Computed values

Ba2AgN (R3m)
functional: HSE06 hybrid DFT
calculated electronic band gap: 0.80 eV

ordered Cs0.5Rb0.5K2TeH (#139), under uniaxial strain of -4.5% in the [110] direction
functional: HSE06+BSE
589 nm refractive index with excitonic contributions included: 2.365

double perovskite Ba2ScSbO6, lattice fixed to that of Ba2GaSbO6
functional: HSE06 hybrid DFT
calculated electronic band gap: 6.05 eV
measured: unstrained Ba2ScSbO6 (Fm-3m): band gap = 4.2 eV (powder, diffuse reflectance)

Ba2Se2S (#36)
functional: r2SCAN meta-GGA
density: 4.811 g/cm^3
average distance from each atom to its closest neighbor: 2.816 Å
a: 8.430 Å
b lattice parameter: 9.101 Å
c: 8.361 Å
nearest-neighbor distance averaged over Se atoms: 2.793 Å

Ti2WRh (P4/mmm)
functional: PET-OMat-S (machine-learned potential)
elastic stiffness coefficient c44: 73.74 GPa
Poisson's ratio ν_H in the Hill approximation: 0.332
polycrystalline longitudinal sound velocity: 5.279 km/s
transverse wave speed c_T in a polycrystalline solid: 2.646 km/s
Debye temperature (elastic): 354.7 K

RbAuH2I4 (#23)
functional: HISS
calculated electronic band gap: 3.64 eV

ordered Ba0.25Sr0.5Ca0.25Te (#10), biaxially strained by +1% in the (100) plane, cell otherwise fixed
functional: r2SCAN meta-GGA
total (electronic + ionic) dielectric constant: 12.5

Mn3Co (#221)
functional: PET-OMat-S (machine-learned potential)
polycrystalline longitudinal sound velocity: 5.833 km/s
transverse wave speed c_T in a polycrystalline solid: 3.549 km/s
Debye temperature (elastic): 522.5 K

TaPd5 (#65)
functional: r2SCAN meta-GGA
remark: without LO-TO splitting
top zone-centre optical mode: 215 cm⁻¹

Ba2Al3GaO8 (P1)
functional: HSE06 hybrid DFT
harmonic average of the effective mass of holes over crystal directions: 1.732 m0
arithmetic mean of the Voigt and Reuss shear moduli: 40.35 GPa
E_VRH: 104.6 GPa
highest zone-center phonon frequency of the computed cell: 923.3 cm⁻¹
formation energy referenced to the Ama2 phases of BaAl2O4 and BaGa2O4: 2.526 meV atom⁻¹
Poisson's ratio ν_H in the Hill approximation: 0.296

Sc2AlN3 (#71), under uniaxial strain of -1.5% in the [001] direction
functional: HSE06 hybrid DFT
calculated E_g^dir: 2.898 eV
E_strain: 3.428 meV atom⁻¹
longitudinal stress in uniaxial tension (+) or compression (−): -6.942 GPa

As2SSe2 (#71)
functional: MACE-MPA-0 (machine-learned potential)
enthalpy of formation: -0.05 eV per atom

LaAuZnSb2 (#156)
functional: r2SCAN+SOC
enthalpy of formation: -0.70 eV per atom

Ta6NiPt3 (#38)
functional: GGA-PBEsol
maximum distance from Pt to its first-shell neighbors: 3.289 Å

Si5C3 (#38), at 8 GPa
functional: GGA-PBEsol
average volume per atom: 11.5 Å3/atom

Al3Rh3NiPd2Zn3 (Imm2)
functional: MACE-MPA-0 (machine-learned potential)
average volume per atom: 13.7 Å3/atom